α-NiS: theory against experiment

Lattice constant c. Calculations give 5.075 Å with PBEsol, 5.006 Å with LDA, 5.154 Å with OFR2, 5.533 Å with PBE0, 5.215 Å with r²SCAN, 5.16 Å with vdW-DF3-opt2, 5.536 Å with HSE06, 5.631 Å with PBE+U, 5.19 Å with PBE, 5.168 Å with rev-vdW-DF2, 5.22 Å with revTPSS, 5.37 Å with r²SCAN+rVV10, 5.163 Å with optB86b-vdW and 5.227 Å with optB88-vdW. Experiment gives 5.362 Å (β, NiAs type, quenched from 600 °C, X-ray powder diffraction), 5.348 Å (NiAs type) and 5.3 Å (β, B8).

Bulk modulus. Calculations give 109 GPa with PBE0, 120 GPa with HSEsol, 160 GPa with PBEsol, 145 GPa with optB86b-vdW, 108 GPa with HSE06, 136 GPa with optB88-vdW, 137 GPa with PBE, 93.8 GPa with RPBE, 175 GPa with LDA, 143 GPa with rev-vdW-DF2, 93.4 GPa with PBE+U, 108 GPa with r²SCAN, Reuss's bound at 300 K, 134.7 GPa with MACE-MPA-0 (machine-learned potential) and 113 GPa with r²SCAN. Measurements give 156 GPa (NiAs type, diamond-anvil powder XRD).

Volume. Calculations give 15.24 Å³/atom with B3LYP, 12.4 Å³/atom with LDA, 12.7 Å³/atom with AM05, 13.5 Å³/atom with optB88-vdW, 13.38 Å³/atom with PBE, 14.54 Å³/atom with PBE0, 15.23 Å³/atom with PBE+U, 13.01 Å³/atom with HSE06, 14.02 Å³/atom with MS2, 13.17 Å³/atom with r²SCAN, 12.75 Å³/atom with PBEsol, 13.18 Å³/atom with optB86b-vdW, 13.86 Å³/atom with r²SCAN+rVV10 and 12.59 Å³/atom with HSEsol. Measurements give 13.71 Å³/atom (300 K, diffraction) and 13.60 Å³/atom (diffraction).

Debye temperature. Calculations give 251.4 K with PET-OMat-S (machine-learned potential), 283.7 K with PBEsol, 287.9 K with PBE, 319.7 K with MACE-MPA-0 (machine-learned potential), 242.2 K with r²SCAN and 263.6 K with PET-OMAD-S (machine-learned potential). In the lab it is 373 K (calorimetric, low-temperature heat capacity).

Lattice constant a. Calculations give 3.413 Å with r²SCAN, 3.403 Å with AM05, 3.484 Å with PBE0, 3.54 Å with B3LYP, 3.465 Å with MS2, 3.415 Å with OFR2, 3.406 Å with PBEsol, 3.54 Å with BLYP, 3.437 Å with rev-vdW-DF2, 3.451 Å with r²SCAN+D4, 3.487 Å with BEEF-vdW, 3.485 Å with HSE06, 3.381 Å with LDA and 3.534 Å with PBE+U. Experiment gives 3.439 Å (NiAs type, form stable above 485 C), 9.616 Å (hexagonal), 3.44 Å (hexagonal) and 9.62 Å (β, hexagonal).

Curie-Weiss temperature. Calculations give -509 K with r²SCAN and -508 K with r²SCAN linear response. In the lab it is -3000 K (β, NiAs type, powder, approximate, fit 300-750 K, magnetic susceptibility).

Density. Calculations give 5.37 g/cm³ with r²SCAN, 5.634 g/cm³ with PBE, 5.912 g/cm³ with PBEsol and 5.43 g/cm³ with r²SCAN+rVV10. Experiment gives 5.5 g/cm³ (NiAs type).

Néel temperature. Calculations give 663 K with r²SCAN and 672 K with r²SCAN linear response, Monte Carlo. Measurements give 260 K (NiAs type, first-order transition).

Band gap. Calculations give 0.00 eV with OFR2, 0.00 eV with BEEF-vdW, 2.17 eV with B3LYP, 0.00 eV with vdW-DF-C09, 2.88 eV with PBE0, 0.00 eV with vdW-DF3-opt2, 0.00 eV with PBEsol, 0.00 eV with LDA, 0.00 eV with AM05, 2.16 eV with HSE06, 0.00 eV with vdW-DF2, 0.67 eV with r²SCAN, 0.00 eV with PBE and 0.00 eV with WC. Experiment gives 0.15 eV (hexagonal NiAs-type, low-temperature phase, single crystal, optical reflectivity).

Formation energy. Calculations give -0.199 eV/atom with RPBE, -0.8 eV/atom with PBE0, -0.242 eV/atom with revTPSS, -0.385 eV/atom with PBEsol, -0.275 eV/atom with PBE, -0.52 eV/atom with vdW-DF-C09, -0.353 eV/atom with optB86b-vdW, -0.482 eV/atom with LDA, -0.648 eV/atom with B3LYP, -0.486 eV/atom with r²SCAN, -0.788 eV/atom with HSE06, -0.342 eV/atom with OFR2, -0.283 eV/atom with rVV10 and -0.712 eV/atom with r²SCANh. In the lab it is -92.8 kJ/mol, or -0.481 eV/atom (formation enthalpy, NiAs type, 298 K).